HSE06@PBE gives B1 PbTe a calculated electronic band gap of 1.11 eV. In experiments on it, the band gap is 0.19 eV (rock salt, 4 K, earlier experiment).
DFT-r2SCAN gives Ti2Zr3Si3 (P6_3/mcm, no. 193) an electronic DOS in a window of about ±0.4 eV centered on the Fermi energy of 0.543 states/eV per atom.
DFT-PBEsol gives GaAuPAs(11-20) surface (R3m, no. 160) (7.8-Å-thick slab) (remark: doubtful: the gap is so narrow that the bands may be crossed or inverted) a calculated minimum direct band gap of 0.381 eV.
DFT-r2SCAN gives ordered In0.5Al0.5N (P3m1, no. 156) a calculated electronic band gap of 1.37 eV. Measurements on In0.5Al0.5N (alloy, wurtzite, P63mc) find an optical gap of 2.56 eV (film, sputtered on sapphire, degenerate n-type 10^20-10^21 cm-3, Burstein-Moss shifted).
DFT-PBEsol predicts that Zn3CdO4 (Pm-3m) has a transverse sound velocity vt of the polycrystalline aggregate of 2.864 km s⁻¹ and a Debye temperature from elastic constants of 435.3 K.
rVV10 gives a nanosheet of ordered MoTe1.5S0.5 (Cm, no. 8) (3-layer slab) a calculated electronic band gap of 0.19 eV.
PET-OMAD-S (machine-learned potential) gives Zn2Hg2Se2TeS(11-20) surface (R3m, no. 160) (8.6-Å-thick slab) a surface energy γ of 0.18 J m⁻².
PBE+U predicts that Li3InCo2O6 (C2/m) has a calculated electronic band gap of 2.61 eV.
DFT-r2SCAN predicts that the (110) surface of CsCl-type GdCd (Pm-3m) (5.3 Å film) (remark: doubtful: it includes the strain energy of another functional's geometry) has a surface energy γ of 0.95 J m⁻².
HSEsol gives a neutral vacant Ge site (VGe) in Mg2GeHfO6 (R3, no. 146) (cell size N_atoms = 40) a calculated largest gap near EF of 3.397 eV, a calculated occupied-unoccupied gap of 0.000 eV, a M_tot per cell of 4 μB and a largest single-site spin moment (m_max) of 0.675 μB.
DFT-PBE gives a (001)-oriented slab of Pd (thickness ~14 Å, Pt replacing the outermost Pd atoms) a calculated electronic band gap of 0.00 eV.
DFT-PBE predicts that zinc-blende ZnSe(110) surface (14.2-Å-thick slab) has a calculated electronic band gap of 1.58 eV. As measured, bulk ZnSe (F-43m) has a band gap of 2.67 eV (300 K, direct).
RPBE predicts that a (100)-oriented slab of Al4ZnPt (thickness: approx. 9 Å) has a work function Φ of 4.00 eV.
PBEsol+D3(BJ) predicts that 4H-SiC(10-10) surface (P6_3mc, no. 186) (H-capped slab of thickness 5.4 Å) has a valence band maximum below the vacuum level of 4.99 eV.
PET-OMat-S (machine-learned potential) predicts that BiRb3(0001) surface (P6_3/mmc, no. 194) (17.4-Å-thick slab) has a surface energy γ of 0.13 J m⁻².
DFT (LDA) gives ordered NiGe0.5Si0.5(110) surface (Pmm2, no. 25) (4.5-Å-thick slab) an electronic DOS in a window of about ±0.2 eV centered on the Fermi energy of 0.411 states/eV per atom.
BLYP gives AlInCuO4 (R3m, no. 160) an electronic DOS in a window of about ±0.4 eV centered on the Fermi energy of 0.307 states/eV per atom, a spin polarisation in the vicinity of the Fermi level of -63.75 % and a largest single-site spin moment (m_max) of 0.592 μB.
PBE+D3(BJ) gives CdGeCl6 (R3, no. 146) (remark: doubtful) a direction-averaged hole mass mh (harmonic mean) of 2.895 mₑ.
DFT-PBE gives CoAuAs2(11-20) surface (P-3m1, no. 164) (3.8-Å-thick slab) an electronic DOS in a window of about ±0.2 eV centered on the Fermi energy of 0.531 states/eV per atom.
DFT-PBEsol predicts that ZrHfSrBaO6 (P4/nmm, no. 129) has a volumetric mass density of 6.885 g/cm³, an avg. NN distance rNN of 2.232 Å, an a-axis length of 5.863 Å, a lattice parameter c of 8.290 Å, a mean Hf–neighbor distance (6 nearest neighbors) of 2.066 Å and a mean Zr–neighbor distance (6 nearest neighbors) of 2.079 Å.
DFT-HSE06 gives HgCdSTe(11-20) surface (R3m, no. 160) (8.7-Å-thick slab) an electron affinity (EA) of 4.17 eV.
DFT-PBE predicts that wurtzite ZnO(10-10) surface (11.4-Å-thick slab) has a valence band maximum below the vacuum level of 5.83 eV. In experiments on the (10-10) surface of ZnO (P63mc), the ionisation energy is 7.82 eV ((10-10) face).
DFT-PBE predicts that ordered Sn0.5Si0.5O2(010) surface (Cmmm, no. 65) (6.5-Å-thick slab) has a surface energy γ of 0.88 J m⁻².
DFT (LDA) predicts that AlB2-type YB2 has an electronic DOS in a window of about ±0.4 eV centered on the Fermi energy of 0.354 states/eV per atom.
mBJ gives Rb3B2Ta3O12 (P-62m) (remark: doubtful) a direction-averaged hole mass mh (harmonic mean) of 3.443 mₑ.
DFT-PBEsol predicts that Al2Ta3SiC5 (P1, no. 1) (remark: doubtful: the cell and its end members may not have kept one structure) has an alloy formation enthalpy from the Cm parent compounds Ta3Si3C5 and Ta3Al3C5 of 54.00 meV/atom.
DFT-HSE06 gives ordered SnS0.5Se0.5(11-20) surface (R-3m, no. 166) (4.1-Å-thick slab) a valence band maximum below the vacuum level of 5.23 eV.
PET-MAD-S 1.6 (machine-learned potential) predicts that InAl5PAs5 (Pm, no. 6) has an average volume per atom of 23.4 Å³ per atom.
DFT-r2SCAN predicts that a neutral Ti antisite on the Si site (TiSi) (next to 2 Hf, 9 Si and 3 Ti) in ordered Hf0.25Ti0.75Si2 (C222, no. 21) (36-atom supercell, elemental reference states) has an E_f of 1.15 eV.
r2SCAN+D3(BJ) predicts that SnGe3S6Se2 (P1) has an alloy formation enthalpy from the C2 parent compounds Sn2S3Se and Ge2S3Se of 0.592 meV/atom.
HSE06@PBE gives a nanosheet of InSb3SeS2Te3 (remark: doubtful) an electron affinity (EA) of 4.71 eV.
DFT-PBEsol predicts that the (010) surface of TiO2 (Pnma) (7.5 Å film) has a valence band maximum below the vacuum level of 7.74 eV. As measured, TiO2 (anatase, I41/amd) has an ionisation energy of 7.3 eV (valence band maximum relative to vacuum).